First-principles data

## Mg<sub>2</sub>CdZn<sub>3</sub>O<sub>6</sub> (Cm), -1.5% uniaxial strain along [001]
DFT-r2SCAN results
volume: 12.4 Å³/atom

## SrTiO<sub>3</sub> (P4/mbm), -0.8% biaxial strain in the (110) plane
PET-OMAD-S+D3(BJ) (machine-learned potential) results
volume: 11.4 Å³/atom
measured: unstrained SrTiO3 (Pm-3m): volume 11.91 Å³/atom (diffraction)

## Zn<sub>3</sub>O<sub>2</sub>S (Imm2)
DFT-PBE results
volume: 14.5 Å³/atom

## ordered Ga<sub>0.5</sub>Al<sub>0.5</sub>P (P-4m2)
PBE+D3 results
volume: 20.8 Å³/atom

## HgAs<sub>2</sub>O<sub>6</sub> (P-31m)
PET-OMat-S (machine-learned potential) results
volume: 12.1 Å³/atom
measured: volume 11.28 Å³/atom (293 K, diffraction)

## CoNiAl2 (Fm-3m)
EAM (force field) results
volume: 13.2 Å³/atom

## L10 PdZn (P4/mmm), -1% uniaxial strain along [100]
DFT-PBE results
volume: 14.4 Å³/atom
measured: unstrained PdZn (P4/mmm): volume 14.06 Å³/atom (diffraction)

## NiAs-type BaO (P63/mmc)
PBE+D3(BJ) results
volume: 20.7 Å³/atom

## Cd<sub>2</sub>ZnS<sub>2</sub>Se (I-4m2), +0.5% biaxial strain in the (001) plane
DFT-PBEsol results
volume: 23.9 Å³/atom

## ZrVW (Imma), -0.5% biaxial strain in the (001) plane
DFT-PBE results
volume: 17.5 Å³/atom

## AlSb (F-43m)
PET-MAD-S 1.6 (machine-learned potential) results
volume: 29.6 Å³/atom
measured: volume 28.86 Å³/atom (diffraction)

## monoclinic Al₂AsGaInSb₃ (Pm)
MACE-MPA-0 (machine-learned potential) results
volume: 29.6 Å³/atom

## rock-salt HfC (Fm-3m)
DFT-PBEsol results
volume: 12.2 Å³/atom

## RuCuAl2 (Cmme), +1.2% uniaxial strain along [100]
vdW-DF-C09 results
volume: 13.4 Å³/atom

## Ta<sub>3</sub>TiB<sub>4</sub> (Pm-3m)
rSCAN results
volume: 11.9 Å³/atom

## RuNbN<sub>2</sub> (P2/m)
DFT-r2SCAN results
volume: 10.3 Å³/atom